Calculated properties

[hybrid DFT (HSE06)] β-tridymite SiO2 in P63/mmc, +2.25% shear strain between [11-20] and [0001]: calculated energy band gap = 7.18 eV; vs measured: unstrained SiO2 (phase not stated): band gap = 9.0 eV (indirect)
[HSE03] Ca6In2O in Fm-3m, No. 225: calculated energy band gap = 0.00 eV
[MACE-MPA-0 (machine-learned potential)] BaNiO2 in Cmcm, No. 63, +1.6% biaxial strain in the (100) plane: cell volume per atom = 17.1 Å3/atom; vs measured: unstrained BaNiO2 (Cmcm): volume = 15.58 Å³/atom (diffraction)
[DFT-PBEsol] YPt2Ge2 in P4/nmm, No. 129, at 12 GPa: a = 3.950 Å, c-axis lattice parameter = 10.75 Å, crystal density = 12.37 g cm⁻³, mean nearest-neighbour (NN) spacing = 2.532 Å, shortest Y–neighbor distance in the first coordination shell = 2.985 Å, distance from Y to its farthest first-shell neighbor = 3.427 Å
[PET-OMat-S (machine-learned potential)] CoNi2Zn in P4/mmm, No. 123: Hill-averaged shear modulus G_H = 55.59 GPa, VRH-averaged elastic modulus E = 150.1 GPa, elastic stiffness coefficient c11 = 193.7 GPa, elastic stiffness coefficient c12 = 152.1 GPa, elastic stiffness coefficient c13 = 148.4 GPa, elastic stiffness coefficient c33 = 213.5 GPa
[r2SCAN+rVV10] PbSrNBr in R3m: cell volume per atom = 24.1 Å3/atom
[PET-OMat-S+D3(BJ) (machine-learned potential)] BBr3 in P63/m, at 8 GPa: elastic stiffness coefficient c44 = 9.58 GPa, ν_H = 0.320
[rVV10] Hf5PbSe8 in C2/m, No. 12, +2% biaxial strain in the (100) plane: cell volume per atom = 24.6 Å3/atom